Calculated properties

## ordered GaAs0.5P0.5 [Cm]
DFT (PBEsol) results
V/N: 21.3 Å³ per atom

## Hf5ZrNi3Pt3Ge6 [Pmm2]
PET-OMat-S (machine-learned potential) results
V/N: 18.2 Å³ per atom

## SbOBr, sheet
DFT (LDA) results
ionization energy: 7.03 eV

## Ti2Te2P [R-3m], sheet, 3 layers
r2SCAN+D3(BJ) results
work function Φ: 5.02 eV

## hafnium telluride (HfTe2) [P-3m1], sheet, 1 ML
DFT (LDA) results
E_form: -0.74 eV per atom

## SnGe2Se3 [Cm], (010) surface, 8.0 Å film
DFT (LDA) results
conduction band minimum below the vacuum level: 4.26 eV

## MgCdS2 [P3m1], (11-20) surface, 6.0 Å film
r2SCAN+D4 results
specific surface energy: 0.64 J/m2

## intermetallic Ag3Sn [Pmmn], (100) surface, 9.5 Å thin film
r2SCAN+D3(BJ) results
work function Φ: 4.53 eV

## tantalum niobium tungsten carbide (TaNbW2C4) [P3m1], Bi incorporated on the Nb sublattice (Bi_Nb), 1 out of 4
PET-OMAD-S (machine-learned potential) results
energy of substitution: 7.55 eV

## MoPb2 [P6222], (0001) surface, 12.6 Å film
B3LYP results
remark: doubtful: the cell's symmetry or starting geometry may have kept it from a lower structure
work function Φ: 3.90 eV

## PdTa2N3Br3 [Cm], sheet, 1 ML
PBE+D3(BJ) results
cleavage energy E_cl: 0.39 J/m2

## V3CrO4Cl4, sheet
SevenNet-0 (machine-learned potential) results
E_mix (reference: CrOCl and VOCl sheets of the same type): 7.776 meV/atom

## TiPBr [P3m1], sheet, 1 ML
r2SCAN+D3(BJ)-ATM results
remark: doubtful
ionization energy: 5.75 eV

## YBiSSe2 [R3m], sheet, 1 ML
PBE+D3(BJ) results
cleavage energy E_cl: 0.38 J/m2

## NaAuCu2Hg2I8 [F222]
hybrid DFT (HSE06) results
calculated energy band gap: 1.51 eV

## L10 NiFe, neutral Fe vacancy defect (Vac_Fe), periodic cell with 32 atoms
DFT (r2SCAN) results
density of states within about 0.4 eV of the Fermi energy: 0.622 states/eV per atom
spin polarization near the Fermi level: -59.27 %
total magnetization of the cell: 53.16 μ_B
largest on-site spin moment: 3.030 μ_B

## Zr4CN [Cmmm], (010) surface, 7.7 Å film
DFT (PBEsol) results
specific surface energy: 2.11 J/m2

## Ti3Co3Ge2Si [P-6]
MACE-MPA-0 (machine-learned potential) results
E_form: -0.66 eV per atom

## intermetallic CoCuAl3 [P3m1], (11-20) surface, 8.1 Å thin film
optB86b-vdW results
remark: doubtful: it includes the strain energy of another functional's geometry
specific surface energy: 1.80 J/m2

## Sn2CGe [P63mc]
PET-OMat-S (machine-learned potential) results
softest optical mode frequency at q = 0 (negative if unstable): 29.59 1/cm

## ordered Si1.5Ge1.5N4 [Pm], neutral Ge vacancy defect (Vac_Ge) (site 2 of 3), periodic cell with 28 atoms
DFT (PBE) results
mean outward relaxation of the nearest neighbours around the defect: 0.023 Å
maximum host-atom displacement: 0.215 Å

## zirconium hafnium titanium oxide (ZrHfTi2O8) [P-1]
MACE-MPA-0 (machine-learned potential) results
E_mix (ref. ZrTi3O8 and ZrHf3O8, both C2/m): 11.32 meV/atom

## NaMnP [P4/nmm]
DFT (r2SCAN) results
density of states within about 0.2 eV of the Fermi energy: 0.611 states/eV per atom
spin polarization near the Fermi level: -18.02 %
largest on-site spin moment: 1.970 μ_B
observed: ordered moment 3.63 μB (for Mn, at 15 K, by neutron diffraction)

## AlBNP [P3m1]
HSE06@PBE results
calculated minimum direct band gap: 2.168 eV

## intermetallic Al2Cu [P-3m1], neutral interstitial Cu (Cu_i), Cu-rich limit, 27-atom supercell
PET-OMAD-S (machine-learned potential) results
formation enthalpy: 1.49 eV

## 3C-AlN, neutral interstitial N (N_i), periodic cell with 54 atoms
HSE06@PBE results
remark: doubtful
calculated widest gap in the density of states around E_F: 2.405 eV
total magnetization of the cell: 1 μ_B
observed: undoped AlN (zincblende, F-43m): band gap 5.34 eV

## Hf2TiCN2 [P-3m1], Sn substituting for Ti, 1 in 4
DFT (PBE) results
unit-cell edge length a: 3.220 Å
unit-cell parameter c: 7.779 Å
average nearest-neighbor distance at the 6-coordinate dopant site: 2.251 Å
ΔV_atom/V_atom: 2.901 %

## gallium antimonide (GaSb)
DFT (PBEsol) results
B_0: 50 GPa
observed: bulk modulus 57 GPa (zincblende)

## stannite-type Cu2ZnGeS4, neutral interstitial Cu (Cu_i), relative to the pure elements, supercell of 32 atoms
optB88-vdW results
remark: doubtful: it includes the strain energy of another functional's geometry
formation enthalpy: 2.09 eV

## ordered In0.2Ga0.8P [Imm2]
PET-OMAD-S (machine-learned potential) results
remark: without LO-TO splitting
ω_max(Γ): 371 1/cm

## intermetallic LiMg2Pt [R-3m], neutral Mg-on-Pt antisite (Mg_Pt), 32-atom simulation cell, +2% equibiaxial strain parallel to (111)
r2SCAN+rVV10 results
density of states within about 0.4 eV of the Fermi energy: 0.346 states/eV per atom

## intermetallic Li4Ag2PbBi [R3m]
PET-OMAD-S (machine-learned potential) results
E_form: -0.32 eV per atom